First-principles data

According to HSE06 hybrid DFT, the neutral K vacancy in potassium ruthenium bromide K2RuBr6 [C2/m] (36-atom cell) (remark: doubtful) has a computed largest Eg near the Fermi energy of 1.046 eV.
At the DD-r2SCANH level, a Cl-on-S substitution in KNa2PO3S [Cm] (1 in 4) shows a computed largest Eg near the Fermi energy of 4.803 eV, a computed electronic gap between occupied and empty levels of 4.803 eV, a total spin moment per cell of 1 μB and a highest spin magnetic moment among all atomic sites of 0.150 μB.
At the HSE06+D3 level, the neutral Hf vacancy in ordered Hf0.5Zr0.5SSe [P21/m] (24-atom cell) shows a computed largest Eg near the Fermi energy of 1.472 eV and a computed electronic gap between occupied and empty levels of 1.472 eV.
According to B1WC, strontium tungstate [C2/c] has a computed largest Eg near the Fermi energy of 5.935 eV and a computed electronic gap between occupied and empty levels of 5.935 eV.
According to r2SCAN+rVV10, F substituting for O (next to 1 Ga and 3 Sn) in CuSn2GaO4 [C2/m] (1 in 16) has a computed largest Eg near the Fermi energy of 0.425 eV and a computed electronic gap between occupied and empty levels of 0.000 eV.
In experiments on undoped WO3 (P21/c), the band gap is 2.8 eV (approximate). At the DFT-LDA level, a Cd-on-W substitution in tungsten trioxide [Pm-3m] (1 in 8) (remark: doubtful) shows a computed largest Eg near the Fermi energy of 0.246 eV.
According to DFT (PBEsol), Na2SVO4F3 [P-1] has a computed largest Eg near the Fermi energy of 2.078 eV and a computed electronic gap between occupied and empty levels of 0.000 eV.
According to r2SCAN0, a Pb-on-Sn substitution in sodium tin bromide Na2SnBr4 [Cmmm] (1 in 4) has a computed largest Eg near the Fermi energy of 4.280 eV and a computed electronic gap between occupied and empty levels of 4.280 eV.
According to vdW-DF-C09, a neutral Te-on-Se antisite (next to 3 Mo) in a sheet of WMo2Se3Te3 (27-atom cell) has a computed largest Eg near the Fermi energy of 1.342 eV and a computed electronic gap between occupied and empty levels of 1.342 eV.
According to r2SCAN meta-GGA, a Sb-on-P substitution in Ag5PO4Se [P4/nmm] (1 in 4) has a computed largest Eg near the Fermi energy of 0.408 eV and a computed electronic gap between occupied and empty levels of 0.408 eV.
At the r2SCAN meta-GGA level, the neutral As vacancy (next to 4 In) in ordered In0.6Al0.4As [I-4m2] (30-atom cell) shows a computed largest Eg near the Fermi energy of 0.466 eV and a computed electronic gap between occupied and empty levels of 0.000 eV.
Experiment gives Sr4Ti3O10 (I4/mmm) a band gap of 3.39 eV (film, 49.3 nm, in the basal plane, ellipsometry and reflectivity). According to HSE06 hybrid DFT, an Y-on-Sr substitution (9-fold site) in n = 3 Ruddlesden–Popper Sr4Ti3O10 (25% Y) (remark: doubtful: the moment doesn't fit the electron count, so bands are partly filled on this k-mesh) has a computed largest Eg near the Fermi energy of 2.843 eV, a computed electronic gap between occupied and empty levels of 0.000 eV, a total spin moment per cell of 0.778 μB and a highest spin magnetic moment among all atomic sites of 0.383 μB.